fluorite-type LuH2 by DFT-PBEsol (remark: doubtful) → shear modulus (VRH average) 64.90 GPa, isotropic Young's modulus in the Voigt–Reuss–Hill (VRH) scheme 159.6 GPa, elastic stiffness constant C11 159.7 GPa, elastic stiffness constant C12 67.65 GPa, ν (Hill average) 0.230, longitudinal sound speed in the polycrystalline material 4.386 km/s
layered LiRhO2 by PET-OMAD-S (machine-learned potential) → shear modulus (VRH average) 48.14 GPa, isotropic Young's modulus in the Voigt–Reuss–Hill (VRH) scheme 127.5 GPa, elastic stiffness constant C11 245.0 GPa, elastic stiffness constant C12 116.9 GPa, elastic stiffness constant C13 71.68 GPa, elastic stiffness constant C33 142.2 GPa
delafossite AgInO2 (R-3m), +3% (0001) biaxial strain by DFT-PBEsol → shear modulus (VRH average) 30.72 GPa, isotropic Young's modulus in the Voigt–Reuss–Hill (VRH) scheme 84.10 GPa, elastic stiffness constant C11 147.7 GPa, elastic stiffness constant C12 58.66 GPa, elastic stiffness constant C13 80.20 GPa
ordered Ge0.25Si0.75 (P3m1) by PET-OMAD-S (machine-learned potential) → shear modulus (VRH average) 47.81 GPa, isotropic Young's modulus in the Voigt–Reuss–Hill (VRH) scheme 120.1 GPa, elastic stiffness constant C11 149.2 GPa, elastic stiffness constant C12 54.89 GPa, elastic stiffness constant C13 37.75 GPa, elastic stiffness constant C33 180.1 GPa
wurtzite ZnS by DFT-PBEsol → shear modulus (VRH average) 33.90 GPa, isotropic Young's modulus in the Voigt–Reuss–Hill (VRH) scheme 89.00 GPa, elastic stiffness constant C11 126.9 GPa, elastic stiffness constant C12 60.64 GPa, elastic stiffness constant C13 46.91 GPa; vs lab value: shear modulus 33.3 GPa (single crystal), Young's modulus 87.3 GPa (single crystal), C11 122 GPa (single crystal, ultrasonic), C12 59 GPa (single crystal, ultrasonic), C13 45 GPa (wurtzite (2H), single crystal, 298 K)
AlB2N2P (P3m1) by DFT-PBEsol → shear modulus (VRH average) 102.7 GPa, isotropic Young's modulus in the Voigt–Reuss–Hill (VRH) scheme 263.5 GPa, elastic stiffness constant C11 326.6 GPa, elastic stiffness constant C12 144.3 GPa, elastic stiffness constant C13 91.95 GPa, elastic stiffness constant C33 524.4 GPa
SrCaW2O8 (I-4) by PET-OMAD-S (machine-learned potential) → shear modulus (VRH average) 31.46 GPa, isotropic Young's modulus in the Voigt–Reuss–Hill (VRH) scheme 82.81 GPa, maximum zone-centre phonon frequency ω_max of the modelled cell 904.4 1/cm, energy of mixing ΔE_mix (reference states: CaWO4 and SrWO4, both in space group I41/a) 7.325 meV/atom, ν (Hill average) 0.316, longitudinal sound speed in the polycrystalline material 4.299 km/s
TaAs (I41md) by DFT-PBEsol → shear modulus (VRH average) 100.4 GPa, isotropic Young's modulus in the Voigt–Reuss–Hill (VRH) scheme 256.4 GPa, elastic stiffness constant C11 309.7 GPa, elastic stiffness constant C12 167.4 GPa, elastic stiffness constant C13 132.3 GPa, elastic stiffness constant C33 255.4 GPa
zinc-blende BeTe by PET-OMAD-S (machine-learned potential) → shear modulus (VRH average) 38.52 GPa, isotropic Young's modulus in the Voigt–Reuss–Hill (VRH) scheme 94.69 GPa, elastic stiffness constant C11 94.39 GPa, elastic stiffness constant C12 40.23 GPa, elastic stiffness constant C44 48.78 GPa, ν (Hill average) 0.229; vs lab value: BeTe (F-43m): C11 89 GPa (film, Raman frequencies of folded acoustic phonons)
Ag (Fm-3m) by PET-OMAD-S (machine-learned potential) → shear modulus (VRH average) 40.62 GPa, isotropic Young's modulus in the Voigt–Reuss–Hill (VRH) scheme 108.8 GPa, elastic stiffness constant C11 148.2 GPa, elastic stiffness constant C12 94.59 GPa, elastic stiffness constant C44 53.70 GPa, maximum zone-centre phonon frequency ω_max of the modelled cell 174.1 1/cm; vs lab value: shear modulus 30.3 GPa (293 K, isotropic aggregate), Young's modulus 82.7 GPa (293 K, isotropic aggregate), C11 130.5 GPa (A1, single crystal, 77 K, adiabatic), C12 93.4 GPa (A1, single crystal, 298 K, adiabatic), C44 45.4 GPa (fcc, single crystal, 298 K, adiabatic)
rock-salt NaBr by PET-OMAD-S (machine-learned potential) → shear modulus (VRH average) 12.31 GPa, isotropic Young's modulus in the Voigt–Reuss–Hill (VRH) scheme 30.83 GPa, elastic stiffness constant C11 44.70 GPa, elastic stiffness constant C12 8.74 GPa, elastic stiffness constant C44 9.52 GPa, maximum zone-centre phonon frequency ω_max of the modelled cell 149.9 1/cm; vs lab value: shear modulus 11.6 GPa, Young's modulus 29.26 GPa (NaCl structure, polycrystal, 298 K, Voigt-Reuss-Hill average of single-crystal constants, from single-crystal elastic constants), C11 38.7 GPa (rock-salt, single crystal, 293 K), C12 9.7 GPa (rock-salt, single crystal, 293 K), C44 9.98 GPa (cubic, single crystal, 300 K)
NaInO2 (R-3m), +1.2% (0001) biaxial strain by DFT-PBEsol → shear modulus (VRH average) 56.27 GPa, isotropic Young's modulus in the Voigt–Reuss–Hill (VRH) scheme 140.3 GPa, elastic stiffness constant C11 208.7 GPa, elastic stiffness constant C12 68.56 GPa, elastic stiffness constant C13 41.24 GPa
antiperovskite Sc3SnC by PET-OMAD-S (machine-learned potential) → shear modulus (VRH average) 82.94 GPa, isotropic Young's modulus in the Voigt–Reuss–Hill (VRH) scheme 196.2 GPa, elastic stiffness constant C11 231.7 GPa, elastic stiffness constant C12 38.98 GPa, elastic stiffness constant C44 75.04 GPa, ν (Hill average) 0.183
zinc-blende GaSb (F-43m), under 2 GPa pressure by DFT-PBEsol → shear modulus (VRH average) 32.68 GPa, isotropic Young's modulus in the Voigt–Reuss–Hill (VRH) scheme 83.27 GPa, elastic stiffness constant C11 91.34 GPa, elastic stiffness constant C12 46.36 GPa, elastic stiffness constant C44 41.99 GPa; vs lab value: GaSb (F-43m) at ambient pressure: shear modulus 34.2 GPa (isotropic average of measured elastic constants), Young's modulus 85 GPa (polycrystal, 298 K); GaSb (cubic, F-43m) at ambient pressure: C12 40.4 GPa (298 K); GaSb (zinc blende, F-43m) at ambient pressure: C44 43.22 GPa (single crystal, 296 K, ultrasound); GaSb (zincblende, F-43m) at ambient pressure: C11 88.42 GPa (298 K)
CuAu-ordered GaAs0.5P0.5 (P-4m2) by DFT-PBEsol → shear modulus (VRH average) 48.09 GPa, isotropic Young's modulus in the Voigt–Reuss–Hill (VRH) scheme 119.4 GPa, maximum zone-centre phonon frequency ω_max of the modelled cell 343.5 1/cm, energy of mixing ΔE_mix (reference states: GaAs and GaP, both in space group F-43m) 8.334 meV/atom, ν (Hill average) 0.241, longitudinal sound speed in the polycrystalline material 5.435 km/s
NbN (I41md) by PET-OMAD-S (machine-learned potential) → shear modulus (VRH average) 184.1 GPa, isotropic Young's modulus in the Voigt–Reuss–Hill (VRH) scheme 457.0 GPa, elastic stiffness constant C11 582.4 GPa, elastic stiffness constant C12 171.3 GPa, elastic stiffness constant C13 152.3 GPa, elastic stiffness constant C33 534.5 GPa; vs lab value: NbN (hexagonal): Young's modulus 480 GPa; NbN (phase not stated): shear modulus 156 GPa (isotropic average)
ZrTi2NbN4 (P4mm) by MACE-MPA-0 (machine-learned potential) → shear modulus (VRH average) 117.8 GPa, isotropic Young's modulus in the Voigt–Reuss–Hill (VRH) scheme 307.4 GPa, elastic stiffness constant C11 436.7 GPa, elastic stiffness constant C12 247.5 GPa, elastic stiffness constant C13 143.7 GPa, elastic stiffness constant C33 430.0 GPa
BeZnS2 (P3m1), -1.5% (0001) biaxial strain by DFT-PBEsol → shear modulus (VRH average) 45.76 GPa, isotropic Young's modulus in the Voigt–Reuss–Hill (VRH) scheme 118.0 GPa, elastic stiffness constant C11 153.4 GPa, elastic stiffness constant C12 64.71 GPa, elastic stiffness constant C13 50.52 GPa
NbSiC2 (P3m1) by MACE-MPA-0 (machine-learned potential) → shear modulus (VRH average) 46.44 GPa, isotropic Young's modulus in the Voigt–Reuss–Hill (VRH) scheme 125.1 GPa, elastic stiffness constant C11 237.6 GPa, elastic stiffness constant C12 103.3 GPa, elastic stiffness constant C13 112.0 GPa, elastic stiffness constant C33 141.5 GPa
antifluorite K2Te by PET-OMAD-S (machine-learned potential) → shear modulus (VRH average) 6.66 GPa, isotropic Young's modulus in the Voigt–Reuss–Hill (VRH) scheme 17.02 GPa, elastic stiffness constant C11 22.25 GPa, elastic stiffness constant C12 7.98 GPa, elastic stiffness constant C44 6.37 GPa, ν (Hill average) 0.277
wurtzite BN, under 8 GPa pressure by DFT-PBEsol → shear modulus (VRH average) 402.7 GPa, isotropic Young's modulus in the Voigt–Reuss–Hill (VRH) scheme 913.3 GPa, elastic stiffness constant C11 1001 GPa, elastic stiffness constant C12 162.0 GPa, elastic stiffness constant C13 75.68 GPa; vs lab value: BN (cubic, F-43m) at ambient pressure: shear modulus 409 GPa (isotropic average); BN (hexagonal, P63/mmc) at ambient pressure: Young's modulus 85.91 GPa (ceramic, 296 K, hot-pressed, anisotropic, parallel direction)
InAl2N3 (P3m1) by PET-OMAD-S (machine-learned potential) → shear modulus (VRH average) 83.06 GPa, isotropic Young's modulus in the Voigt–Reuss–Hill (VRH) scheme 214.2 GPa, elastic stiffness constant C11 295.1 GPa, elastic stiffness constant C12 109.2 GPa, elastic stiffness constant C13 87.89 GPa, elastic stiffness constant C33 370.5 GPa
half-Heusler MgNiBi by PET-OMAD-S (machine-learned potential) → shear modulus (VRH average) 40.69 GPa, isotropic Young's modulus in the Voigt–Reuss–Hill (VRH) scheme 102.7 GPa, elastic stiffness constant C11 129.5 GPa, elastic stiffness constant C12 42.98 GPa, elastic stiffness constant C44 39.06 GPa, ν (Hill average) 0.262
NaCl-type AgCl by PET-OMAD-S (machine-learned potential) → shear modulus (VRH average) 7.98 GPa, isotropic Young's modulus in the Voigt–Reuss–Hill (VRH) scheme 22.80 GPa, elastic stiffness constant C11 75.25 GPa, elastic stiffness constant C12 42.50 GPa, elastic stiffness constant C44 4.71 GPa, ν (Hill average) 0.429; vs lab value: shear modulus 8.1 GPa (rock salt, 300 K, Hill average of single-crystal constants, ultrasonic pulse), Young's modulus 20 GPa, C11 60.1 GPa (single crystal, 293 K, ultrasonic), C12 36.2 GPa (single crystal, 293 K, ultrasonic), C44 6.2 GPa (295 K), Poisson's ratio 0.414 (isotropic average of measured elastic constants)